Simulation summary

Calculations on Zr10AlGaPb6 (P-31m) with PBEsol yield an average volume per atom of 21.6 Å³/atom. Calculations on AuInHf2O6 (P4/mmm) with SCAN yield an average volume per atom of 12.9 Å³/atom. With PBE, we obtain for Mn2PdZn (P4/mmm) ((001) in-plane biaxial strain of +1%) an average volume per atom of 14.6 Å³/atom. With PBE, we obtain for TaAs (I41md) ((001) in-plane biaxial strain of -0.75%) an average volume per atom of 17.5 Å³/atom. Calculations on cubic SrHfO3 (Pm-3m) (uniaxial [110] strain of +1.6%) with optB88-vdW yield an average volume per atom of 14.0 Å³/atom. Calculations on Al4As3P (P-43m) with PBE+D3(BJ) yield an average volume per atom of 22.2 Å³/atom. With PBE, we obtain for CdZnSeTe (Pm) ((001) in-plane biaxial strain of +1%) an average volume per atom of 29.9 Å³/atom. With CHGNet 0.3.0 (machine-learned potential), we obtain for ZnMn2Se4 (Fd-3m) ((001) in-plane biaxial strain of -0.5%) an average volume per atom of 21.8 Å³/atom. With PBE, we obtain for Zr2W3N5 (R-3m) an average volume per atom of 11.0 Å³/atom. With PET-OMAD-S+D3(BJ) (machine-learned potential), we obtain for CuP2 (P21/c) (+1.6% uniaxial strain along [010]) an average volume per atom of 15.1 Å³/atom. In experiments on unstrained CuP2 (P21/c), the volume is 16.14 Å³/atom (diffraction). With r2SCAN, we obtain for CaCd2As2 (P-3m1) ((0001) in-plane biaxial strain of -1.5%) an average volume per atom of 23.7 Å³/atom. Experiment gives unstrained CaCd2As2 (P-3m1) a volume of 23.99 Å³/atom (diffraction). Calculations on L12 Ni3Pt (Pm-3m) ((001) in-plane biaxial strain of +0.75%) with PET-OMat-S (machine-learned potential) yield an average volume per atom of 12.2 Å³/atom. With PBE, we obtain for ZnSnO3 (R3c) (uniaxial [0001] strain of +1.5%) an average volume per atom of 11.8 Å³/atom. Calculations on Ba2Sn2Se3Te3 (Cm) with PBE yield an average volume per atom of 36.1 Å³/atom. Calculations on RbBiF6 (R-3) with PBEsol yield an average volume per atom of 17.5 Å³/atom. In the lab, it shows a volume of 16.93 Å³/atom (diffraction). Calculations on HfWO5 (Pm) with PET-MAD-S 1.6 (machine-learned potential) yield an average volume per atom of 13.5 Å³/atom. With SCAN, we obtain for YSc3AlN5 (Cm) ((010) in-plane biaxial strain of +0.5%) an average volume per atom of 11.7 Å³/atom. With SevenNet-0 (machine-learned potential), we obtain for Te2SO9 (Cmmm) an average volume per atom of 13.4 Å³/atom. With r2SCAN, we obtain for SnOS (P213) an average volume per atom of 15.7 Å³/atom. With PBE+U, we obtain for Ag2NiO2F (P-3m1) an average volume per atom of 12.2 Å³/atom. Calculations on WC-type MoP ((10-10) in-plane biaxial strain of -1%) with PBE yield an average volume per atom of 14.4 Å³/atom. Measurements on unstrained MoP (P-6m2) find a volume of 14.35 Å³/atom (diffraction). With rev-vdW-DF2, we obtain for WMoS2Se2 (Pm) an average volume per atom of 19.3 Å³/atom. With SCAN, we obtain for LaYO3 (P3m1) an average volume per atom of 14.9 Å³/atom. With PBE, we obtain for In2GaAlO6 (R3) (uniaxial [1-100] strain of +2.4%) an average volume per atom of 11.1 Å³/atom. Calculations on CuAu-ordered InGaSb2 with PBE+D4 yield an average volume per atom of 32.0 Å³/atom. With PET-OMat-S (machine-learned potential), we obtain for FeCo2Ni (Pmmm) an average volume per atom of 11.0 Å³/atom. With r2SCAN+rVV10, we obtain for Hf2TaNbN4 (Pmm2) an average volume per atom of 11.1 Å³/atom. With PBEsol, we obtain for TiO2 (P3221) an average volume per atom of 19.7 Å³/atom. As measured, TiO2 (P42/mnm) has a volume of 10.40 Å³/atom (diffraction). Calculations on AlBP2 (P-3m1) with PBE+D3(BJ) yield an average volume per atom of 14.2 Å³/atom. Calculations on YSc2N3 (P-3m1) ((0001) in-plane biaxial strain of -2.4%) with PBE yield an average volume per atom of 12.1 Å³/atom. With rev-vdW-DF2, we obtain for ScGeBi3S7 (P3m1) an average volume per atom of 24.1 Å³/atom. Calculations on wurtzite CdSe (P63mc) with PBE yield an average volume per atom of 30.1 Å³/atom. As measured, it has a volume of 28.05 Å³/atom (diffraction).